First-principles data

formula  space group  case  method  remark  cell volume per atom [Å³ per atom]  experiment
CaGe3S4  Pm  +1.2% biaxial strain in the (010) plane  rVV10  -  22.8  -
AlCu₂Ti  No. 225  +3% uniaxial strain parallel to [110]  r²SCAN  -  13.5  unstrained AlCu2Ti (Fm-3m): volume = 13.66 Å³/atom (diffraction)
1T-TaS₂  No. 164  -  vdW-DF-cx  -  18.7  TaS2 (Fmm2): volume = 35.06 Å³/atom (diffraction)
Ga3AlBSb5  Imm2  -  vdW-DF-cx  -  27.2  -
Zr2Ti2C3  R-3m  -  HISS  -  13.1  -
MgYIr2Ga2  P-3m1  +2% biaxial strain in the (0001) plane  MACE-MPA-0 (machine-learned potential)  -  18.3  -
zinc-blende HgSe  No. 216  -1% (110) biaxial strain  r²SCAN  -  29.3  unstrained HgSe (F-43m): volume = 28.07 Å³/atom (diffraction)
NiRu₂Mo  No. 187  under 3 GPa  SevenNet-l3i5 (machine-learned potential)  -  13.6  -
InCdRh  No. 74  -  GGA-PBEsol  -  20.5  -
ThNa₂Br₆  No. 162  -  HSE06+D3(BJ)  -  31.4  -
GaTi₄N₂S  No. 187  -  r2SCAN+rVV10  -  12.5  -
InZnNO  No. 26  -  vdW-DF3-opt1  -  13.8  -
Ga2S2Te  I41md  -  AM05  -  26.1  -
Cr3N2  R-3m  -2.4% uniaxial strain along [1-100]  MACE-MPA-0 (machine-learned potential)  -  8.8  -
TaAu₃Se₂Te₂  No. 35  -  r²SCAN  -  29.5  -
V₂Se₃  No. 167  -  PET-OMat-S (machine-learned potential)  not the ground state  19.4  -
ZnTi₃  No. 139  -  r²SCAN  -  16.1  -
Zn₂Si  No. 225  -  GGA-PBEsol  -  16.4  -
Tl₂AgAsS₂  No. 119  under 1 GPa  GGA-PBEsol  -  26.2  -
clausthalite (PbSe)  -  -  HSE  -  29.4  volume = 28.71 Å³/atom (diffraction)
Ag₅La  No. 216  -  MACE-MPA-0 (machine-learned potential)  -  21.1  -
AlP  P42/mnm  -  GGA-PBEsol  -  21.4  -
Pb₅Si₂C  No. 156  -  LAK  -  30.7  -
FrK3Br4  Cmmm  -  PBEsol+D4+SOC  -  37.8  -
ordered Hf₀.₅Zr₀.₅TiAs  No. 107  under 10 GPa  GGA-PBEsol  -  16.0  -
Y2MoNbSi2  P-4m2  -  OFR2  doubtful  19.8  -
CaIrAg  Imma  -  GGA-PBEsol  -  18.9  -
half-Heusler BiPtLa  -  -  HISS+SOC  -  27.4  -
SnGe8Pb3  Pmm2  -  HSEsol  -  27.3  -
AlTi₂C MAX phase  -  -  HSE  -  13.7  -
WNbSiC₃  No. 156  +0.8% (101̄0) biaxial strain  r2SCAN+SOC  -  12.5  -
LaYOs4  F-43m  -  GGA-PBEsol  -  18.2  -